{"formula": "stronadelphite (strontium fluorapatite)", "measured": "refractive index 1.63 (hexagonal, single crystal, average index)", "xc": "r2SCAN", "optical dielectric constant": 2.69, "ionic dielectric constant": 6.51, "n": 1.64, "birefringence magnitude": 0.004, "reflectance R (hν < Eg)": 0.059, "electronic polarizability [Å³ per formula unit]": 25.7}
{"formula": "cubic triiron aluminide", "sg": "No. 225", "xc": "PBEsol", "ωp for majority-spin electrons [eV]": 3.0, "majority-spin density of states at the Fermi level [per eV per atom]": 0.21, "electron-phonon coupling strength in the majority-spin channel": 0.17, "spin-resolved λtr for the majority channel": 0.16, "plasma frequency of the minority-spin carriers [eV]": 2.6, "minority-spin density of states at the Fermi level [per eV per atom]": 0.46}
{"formula": "orthorhombic magnesium sesquicarbide", "sg": "No. 58", "case": "positive charge carriers (holes)", "xc": "r²SCAN with spin–orbit coupling", "900 K Seebeck coefficient when doped to 1e+18 carriers per cubic centimeter [μV/K]": 758, "900 K Seebeck coefficient when doped to 1e+19 carriers per cubic centimeter [μV/K]": 560, "900 K Seebeck coefficient when doped to 1e+20 carriers per cubic centimeter [μV/K]": 363, "900 K Seebeck coefficient when doped to 1e+21 carriers per cubic centimeter [μV/K]": 180}
{"formula": "Sr2MnHfS5", "sg": "Cmc21", "xc": "r2SCAN", "ω_max [cm-1]": 361, "maximum longitudinal phonon frequency at the Gamma point [cm-1]": 360, "average phonon frequency ⟨ω⟩ [cm-1]": 183, "ΘD from the first moment of the phonon DOS [K]": 351, "widest gap in the phonon density of states [cm-1]": 0, "vibrational zero-point energy [meV atom⁻¹]": 34.0}
{"formula": "Tm2MgSe4", "sg": "Fd-3m", "xc": "r²SCAN and r²SCAN+rVV10", "maximum polar LO phonon wavenumber [cm-1]": 293}
{"formula": "GaBr2", "sg": "Pnna", "xc": "r²SCAN+rVV10", "dNN(Ga–Br) [Å]": 2.34}
{"formula": "MgCdSe2", "sg": "Pmc21", "xc": "r²SCAN+rVV10", "remark": "without LO-TO splitting", "ω_max(Γ) [cm-1]": 292}
{"formula": "monoclinic Sr3Zn2Ge4", "sg": "No. 12", "xc": "r2SCAN", "phonon energy at 50% accumulation of the 77 K electrical resistivity [meV]": 9.0}
{"formula": "BiO(IO3)", "sg": "Pca21", "xc": "r²SCAN+rVV10 and r²SCAN", "electron–LO-phonon coupling constant αe": 2.01, "conduction-band polaron binding energy [meV]": 92, "effective mass of the electron polaron [m_e]": 0.73, "hole polaron coupling constant (Froehlich alpha)": 6.09, "average longitudinal optical (LO) phonon energy [meV]": 45}
{"formula": "monoclinic CsBiSiS4", "sg": "No. 14", "xc": "HSE06", "optical dielectric constant": 5.10, "n": 2.26, "birefringence magnitude": 0.408, "reflectance R (hν < Eg)": 0.149, "electronic polarizability [Å³ per formula unit]": 26.9}
{"formula": "ZnPd2PtO6", "sg": "Cmmm", "case": "holes", "xc": "r²SCAN with spin–orbit coupling", "remark": "The undoped crystal's own electrons and holes change the coefficient by 10 μV/K or more up to 10²⁰ per cm³ at 300 K, up to 10²¹ at 600 K and up to 10²¹ at 900 K, and the second set's often at heavier doping and lower temperature too. Those values hang on the overlap, and on giving electrons and holes the same relaxation time. r2SCAN can close a real gap. HSE06 gives these bands a gap of 0.11 eV", "600 K Seebeck coefficient when doped to 1e+18 carriers per cubic centimeter [μV/K]": 77, "600 K Seebeck coefficient when doped to 1e+19 carriers per cubic centimeter [μV/K]": 79, "600 K Seebeck coefficient when doped to 1e+20 carriers per cubic centimeter [μV/K]": 97, "600 K Seebeck coefficient when doped to 1e+21 carriers per cubic centimeter [μV/K]": 99}
{"formula": "orthorhombic gallium monoxide", "sg": "No. 44", "case": "at 300 K", "xc": "r2SCAN", "third-order force as a percentage of the second-order force for classical thermal displacements": 17, "percentage contribution of four-phonon processes to the scattering of heat-carrying phonons": 9, "percentage of lattice thermal conductivity from wave-like tunnelling": 0.00}
{"formula": "monoclinic cobalt dioxide", "sg": "No. 12", "xc": "r²SCAN+U+rVV10", "specific heat capacity at constant volume cV (T = 298 K) [J/(g K)]": 0.549}
{"formula": "wurtzite GaP", "sg": "P63mc", "measured": "GaP (F-43m): zone-centre LO phonon 403 cm⁻¹ (300 K, Raman)", "xc": "r2SCAN", "maximum polar LO phonon wavenumber [cm-1]": 396}
{"formula": "Er3AlC", "sg": "Pm-3m", "case": "holes", "xc": "HSE06", "300 K Seebeck coefficient when doped to 1e+18 carriers per cubic centimeter [μV/K]": -29, "300 K Seebeck coefficient when doped to 1e+19 carriers per cubic centimeter [μV/K]": -28, "300 K Seebeck coefficient when doped to 1e+20 carriers per cubic centimeter [μV/K]": -12, "300 K Seebeck coefficient when doped to 1e+21 carriers per cubic centimeter [μV/K]": 35}
{"formula": "trigonal AlSiTe3", "sg": "No. 162", "case": "at 600 K", "xc": "r²SCAN+rVV10", "frequency ω at which the normalized cumulative κL reaches 50% [cm-1]": 45, "frequency ω at which the normalized cumulative κL reaches 90% [cm-1]": 80}
{"formula": "Cs2LiPO4", "sg": "Cmc21", "case": "electrons", "xc": "r²SCAN with spin–orbit coupling", "600 K Seebeck coefficient when doped to 1e+18 carriers per cubic centimeter [μV/K]": -480, "600 K Seebeck coefficient when doped to 1e+19 carriers per cubic centimeter [μV/K]": -285, "600 K Seebeck coefficient when doped to 1e+20 carriers per cubic centimeter [μV/K]": -114}
{"formula": "trigonal YHfSbO6", "sg": "No. 163", "case": "at 600 K", "xc": "r2SCAN", "frequency ω at which the normalized cumulative κL reaches 50% [cm-1]": 61, "frequency ω at which the normalized cumulative κL reaches 90% [cm-1]": 187}
{"formula": "orthorhombic CaBi2", "sg": "No. 63", "measured": "electron–phonon coupling constant 0.59 (orthorhombic ZrSi2 type, single crystal, by McMillan's formula, specific heat with McMillan formula), superconducting temperature 2 K (from the heat capacity, on a single crystal)", "xc": "PBEsol with spin–orbit coupling", "electron-phonon coupling parameter λep": 0.54, "partial λ of the lowest three phonon branches relative to λ_tot [%]": 26, "superconducting Tc [K]": 0.77, "anisotropic Tc [K]": 0.86, "Tc^McMillan [K]": 0.88, "Tc^AD [K]": 0.90}
{"formula": "Sc2GeAs", "sg": "Cmcm", "xc": "r2SCAN", "resistivity ρa at T = 300 K [μΩ cm]": 52, "b-axis resistivity at 300 K [μΩ cm]": 45, "electrical resistivity along the c axis at 300 K [μΩ cm]": 22}
{"formula": "CuPN2", "sg": "I-42d", "xc": "r2SCAN", "strongest IR peak position [cm-1]": 978, "IR intensity of the most intense mode [km/mol]": 1426, "total IR intensity [km/mol]": 4690, "maximum polar LO phonon wavenumber [cm-1]": 1113}
{"formula": "monoclinic Cu2Al2TeSe3", "sg": "No. 5", "xc": "r2SCAN", "remark": "without LO-TO splitting", "ω_max(Γ) [cm-1]": 359}
{"formula": "SeS", "sg": "P212121", "xc": "r²SCAN and r²SCAN+rVV10", "optical dielectric constant": 6.42, "ionic dielectric constant": 0.42, "n": 2.53, "birefringence magnitude": 0.249, "reflectance R (hν < Eg)": 0.188, "electronic polarizability [Å³ per formula unit]": 8.04}
{"formula": "monoclinic BeAs2", "sg": "No. 15", "xc": "r2SCAN", "average static dielectric constant": 11.8, "mean polar optical phonon energy [meV]": 53, "mean phonon energy [meV]": 36}